formula, space group, case, functional, result, lab value
Sn₂CSi₅, Cmm2, uniaxially strained by -1% along [100], DFT (LDA), computed band gap 0.0 eV, -
NiPtAg₂Co₄, P4/mmm, -, DFT-PBEsol, density of states within about 0.4 eV of the Fermi energy 1.409 states/eV per atom; spin polarisation near the Fermi level -76.07 %; maximum local spin moment 1.768 μB, -
MnFeCo6, Fm-3m, on the lattice of MnFePd6, DFT (r2SCAN), density of states within about 0.2 eV of the Fermi energy 0.842 states/eV per atom; spin polarisation near the Fermi level -63.45 %; maximum local spin moment 3.957 μB, -
Ge₂NCl, -, "isolated sheet, both in-plane lattice constants changed by -1%", DFT-PBE, energy relative to the unstrained structure 0.763 meV per atom; average in-plane stress (tensile positive) -0.392 N/m, -
B2 YRh, -, -, SCAN, computed band gap 0.0 eV, -
Sr2HfTiO6, Pmm2, +3% biaxial strain in the (001) plane, DFT-PBEsol, average volume per atom 13 Å^3/atom, -
TiNbCN, Cm, +1.5% biaxial strain in the (001) plane, DFT-PBEsol, average volume per atom 10 Å^3/atom, -
Cu3S4, Fd-3m, -, WC, density of states within about 0.4 eV of the Fermi energy 0.795 states/eV per atom, -
wurtzite InBi, -, -, DFT-PBE, compression modulus 30 GPa, -
Mg₂ZnO₃, I4/mmm, "(001) biaxial strain, ε = +1.6%", optB88-vdW, electron effective mass m* 0.28 m_e, -
ScAlO₃, C2/m, "(001) biaxial strain, ε = +0.75%", rigid-ion Morse (force field), average volume per atom 11 Å^3/atom, "unstrained ScAlO3 (Pnma): volume 9.30 Å³/atom (283 K, diffraction)"
alpha-GaN, -, uniaxially strained by -1% along [11̄00], DFT-PBE, total (electronic + ionic) dielectric constant 11, "unstrained GaN (wurtzite, P63mc): static permittivity 9"
MgZnO₂, P3m1, -, MACE-MPA-0+D3(BJ) (machine-learned potential), average volume per atom 12 Å^3/atom, -
GeSi₂, I4̄m2, "under biaxial strain of +1% in the (001) plane, other dimensions fixed", Tersoff (force field), frequency of the lowest Γ-point optical mode (negative values denote imaginary frequencies) 148.8 cm-1, -
TiSnSSe3, -, "sheet, +2% uniaxial strain along a shortest lattice vector", DFT (r2SCAN), work function Φ 6.1 eV, -
CdGeAs₂, Aem2, -, DFT (LDA), average volume per atom 25 Å^3/atom, -